{"compound": "BiMnO3 (bismuth manganite)", "space_group": "R3m", "method": "LDA+U", "net magnetization [μB per atom]": 0.8, "experiment": "BiMnO3 (monoclinic distorted perovskite, C2/c): saturation moment per atom = 0.72 μB (ceramic, 5 K, magnetometry)"}
{"compound": "SrMnO3 (strontium manganite)", "space_group": "P6_3/mmc", "system": "spins ferromagnetic", "method": "DFT (r2SCAN)", "net magnetization [μB per atom]": 0.6}
{"compound": "MoCoIr", "space_group": "Imma", "method": "vdW-DF-cx", "remark": "doubtful: the smearing may have much effect on the result", "net magnetization [μB per atom]": 0.3}
{"compound": "Fe3SO6", "space_group": "R3", "system": "at 5 GPa", "method": "DFT (r2SCAN)", "net magnetization [μB per atom]": 0.4}
{"compound": "AlFe2B2 MAB phase", "system": "-0.5% biaxial strain in the (100) plane", "method": "DFT (PBE)", "net magnetization [μB per atom]": 0.5, "experiment": "unstrained AlFe2B2 (orthorhombic AlFe2B2 type, Cmmm): saturation moment per atom = 0.5 μB (powder, SQUID magnetometry)"}
{"compound": "Mn3NiN (manganese nickel nitride)", "space_group": "P4/mmm", "system": "+1% uniaxial strain along [110], other dimensions held", "method": "DFT (PBE)", "net magnetization [μB per atom]": 0.9}
{"compound": "Mn-Pt-Pd compound Mn2PtPd5", "space_group": "P4/mmm", "system": "on the lattice of Mn2PtNi5", "method": "AM05", "net magnetization [μB per atom]": 0.9}
{"compound": "Bi2EuO4Br", "space_group": "P4/mmm", "system": "+1.2% biaxial strain in the (001) plane", "method": "DFT (PBE)", "net magnetization [μB per atom]": 0.8}
{"compound": "FePt", "space_group": "P-6m2", "method": "DFT-LDA", "net magnetization [μB per atom]": 1.6, "experiment": "FePt (P4/mmm): net moment = 1.7 μB/atom"}
{"compound": "Sc-Ta-Fe compound ScTa3Fe8", "space_group": "P3m1", "system": "spins ferromagnetic", "method": "DFT (r2SCAN)", "net magnetization [μB per atom]": 1.3}
{"compound": "europium iridium germanide EuIr2Ge2", "space_group": "I4/mmm", "method": "DFT (PBE)", "net magnetization [μB per atom]": 1.4}
{"compound": "Cr-Mn-Pt-Cd compound CrMnPt2Cd2", "space_group": "R3m", "method": "DFT (PBE)", "remark": "not the ground state", "net magnetization [μB per atom]": 1.4}
{"compound": "CrFeCo4Ge2", "space_group": "R-3m", "system": "+2% biaxial strain in the (0001) plane", "method": "DFT (PBEsol)", "net magnetization [μB per atom]": 1.2}
{"compound": "lanthanum cobalt aluminum arsenide La2Co2AlAs", "space_group": "P4mm", "method": "DFT (PBEsol)", "net magnetization [μB per atom]": 0.1}
{"compound": "Co-Cu-Al compound CoCuAl", "space_group": "F-43m", "system": "+1.5% biaxial strain in the (111) plane", "method": "PW91", "net magnetization [μB per atom]": 0.3}
{"compound": "cesium manganese nickel fluoride Cs4MnNi3F12", "space_group": "R-3m", "method": "PBE+U", "net magnetization [μB per atom]": 0.1}
{"compound": "Mn-Fe-Ni compound MnFeNi2", "space_group": "Pmmm", "system": "+1.5% biaxial strain in the (010) plane", "method": "DFT (PBEsol)", "net magnetization [μB per atom]": 0.0}
{"compound": "cadmium manganese telluride Cd2MnTe3", "space_group": "Cm", "system": "+3% uniaxial strain along [010], other dimensions held", "method": "DFT (PBEsol)", "net magnetization [μB per atom]": 0.0}
{"compound": "cobalt nitride Co5N8", "space_group": "F-43m", "system": "on the lattice of Co5O8", "method": "DFT (PBEsol)", "net magnetization [μB per atom]": 0.1}
{"compound": "Fe-Pt-Ni compound FePtNi6", "space_group": "Pmm2", "system": "+1% biaxial strain in the (001) plane", "method": "DFT-LDA", "net magnetization [μB per atom]": 0.9}
{"compound": "TiRuO4", "space_group": "Cmmm", "method": "DFT (r2SCAN)", "net magnetization [μB per atom]": 0.3}
{"compound": "strontium zirconium ruthenium oxide Sr2ZrRuO6", "space_group": "P4/mmm", "method": "DFT (r2SCAN)", "net magnetization [μB per atom]": 0.2}
{"compound": "Y-Ru-Ga-Bi compound YRu3GaBi", "space_group": "P-6m2", "method": "DFT (PBEsol)", "remark": "doubtful", "net magnetization [μB per atom]": 0.1}
{"compound": "gamma′-Fe4C", "method": "TPSS", "net magnetization [μB per atom]": 1.7}